NaCuBi2O2S2 (P-4m2) was studied in evGW0@r²SCAN, where its calculated smallest direct gap equals 1.558 eV and its median energy of the optical transitions equals 5.356 eV.
Within DFT-LDA, Nb2Pt2Se5Te3 (P3m1, No. 156) (remark: doubtful: it includes the strain energy of another functional's geometry) is found to have a formation energy of -0.42 eV/atom.
Within r²SCAN+D3(BJ)-ATM, C12H16CdN2O8 (C2/m, No. 12) (remark: doubtful) is found to have a hole mass (harmonic mean over directions) of 4.330 m_e.
C3I3N3 (R-3c, No. 167) (at 3 GPa) was studied in r²SCAN+rVV10, where its electron effective mass equals 0.88 m_e.
Within r²SCAN+D4, LuF3 (Pm-3m, No. 221) (-1.2% uniaxial strain along [001]) is found to have an energy relative to the unstrained cell of 2.628 meV/atom and a uniaxial stress, positive in tension of -3.142 GPa.
Within r2SCAN meta-GGA, CoCu3 (Cmmm, No. 65) is found to have a formation energy of 0.12 eV/atom.
ordered Sn0.2Ge0.8S (Immm, No. 71) (on the lattice of SnGe4Se5) was studied in HSE06 hybrid DFT, where its calculated band gap equals 0.36 eV.
Within HSE06 hybrid DFT, Ca3InNSb2 (Immm) is found to have a calculated band gap of 0.00 eV.
Within rev-vdW-DF2, InScN2 (P-3m1) is found to have a calculated band gap of 0.95 eV.
Bi4As2Te3 (P-3m1, No. 164) was studied in r²SCAN+D3(BJ), where its electron effective mass equals 0.10 m_e.
Within HSE06 hybrid DFT, CaSe2 (Pna21, No. 33) is found to have a formation energy of -1.38 eV/atom.
Within DFT (PBEsol), Al3Co (Immm, No. 71) is found to have a formation energy of -0.30 eV/atom. In experiments on Al3Co (phase not stated), the formation enthalpy is -36.4 kcal/mol (298 K).
Ti2S3 (R-3c, No. 167) was studied in DFT-LDA, where its density of states within about 0.2 eV of the Fermi level equals 0.739 states/eV per atom.
Zr2Rh2GaAl (P-6m2, No. 187) was studied in DFT (PBEsol), where its density of states within about 0.2 eV of the Fermi level equals 0.586 states/eV per atom, its shear modulus (Hill average) equals 58.11 GPa, its Young's modulus (Hill average) equals 155.6 GPa, its elastic constant C11 equals 280.8 GPa, its elastic constant C12 equals 142.2 GPa and its elastic constant C13 equals 106.0 GPa.
Within DFT (PBEsol), UGeO4 (I41/amd) (remark: without LO-TO splitting) is found to have a highest zone-center phonon of 756 cm-1.
Within SOGGA, Sr2HfNbSe6 (P4/mmm, No. 123) is found to have a reflectance at 589 nm of 37.34 %, a refractive index at 589 nm of 2.247, an extinction coefficient at 589 nm of 1.950, a refractive index at 193 nm of 1.831 and an extinction coefficient at 193 nm of 1.641.
Within GFN1-xTB (tight binding), Pb4SSeTe2 (P2/m, No. 10) is found to have an energy relative to the Cmmm order of -99.72 meV/atom.
C8H24N6NiO4 (P-1) was studied in rVV10 (remark: doubtful), where its electron effective mass equals 5.89 m_e.
Within r²SCAN+D3(BJ), SbAlB2P4 (P3m1, No. 156) (on the lattice of GaAlB2P4) is found to have a density of states within about 0.2 eV of the Fermi level of 0.436 states/eV per atom.
Within r²SCAN+D3(BJ), N (P63/mmc, No. 194) (+2% biaxial strain in the (0001) plane, other dimensions held) (remark: doubtful) is found to have a hole mass (harmonic mean over directions) of 3.303 m_e.
Within HSE06 hybrid DFT, Mn2PtNiN (P4/mmm, No. 123) (at 10 GPa) is found to have a bulk modulus of 221 GPa.
Within DFT (PBEsol), PbMg2ZnTe4 (Pmm2, No. 25) is found to have a lowest optical phonon at the zone centre (negative if imaginary) of 17.24 cm⁻¹, a mean electronic relative permittivity of 7.711 and a long-wavelength refractive index (mean over directions) of 2.777.
MgGeBi2 (P4/mmm, No. 123) was studied in rSCAN (remark: doubtful: it includes the strain energy of another functional's geometry), where its formation energy equals 0.20 eV/atom.
Within r2SCAN meta-GGA, Mg2CdPbSeTe3 (Pm, No. 6) is found to have an electron effective mass of 0.27 m_e.
Within HSE06 hybrid DFT, PbCd3S2Se2 (R3m) is found to have a density of 5.414 g/cm³, a mean distance to the nearest neighbour of 2.639 Å, a lattice constant a of 4.263 Å, a lattice constant c of 44.80 Å and a mean distance from the Pb site to its first shell of neighbours of 2.871 Å.
Au (I4/mmm) was studied in DFT (PBEsol), where its volume equals 17.4 Å³/atom. Experiment gives Au (Fm-3m) a volume of 16.96 Å³/atom (diffraction).
Within DFT (PBEsol), Cu2AuSn (R3m, No. 160) (at 2.5 GPa) is found to have a lattice constant a of 4.399 Å, a lattice constant c of 21.98 Å, a density of 11.98 g/cm³, a mean distance to the nearest neighbour of 2.591 Å and a mean distance from the Au site to its first shell of neighbours of 2.888 Å.
HfTi3C2N2 (Pmmm, No. 47) was studied in DFT-LDA, where its calculated band gap equals 0.00 eV.
Within r2SCAN meta-GGA, La2Pd2Cu (C2/m) is found to have a formation energy of -0.66 eV/atom.
Ti4Co3IrBi4 (P-43m, No. 215) was studied in DFT-LDA (remark: doubtful: it includes the strain energy of another functional's geometry), where its formation energy equals -0.30 eV/atom.
Within mBEEF, Ta2RuAl3 (P63/mmc, No. 194) is found to have a density of states within about 0.4 eV of the Fermi level of 0.613 states/eV per atom.
Within HSE06 hybrid DFT, La3SO3 (R-3, No. 148) is found to have a calculated band gap of 0.91 eV.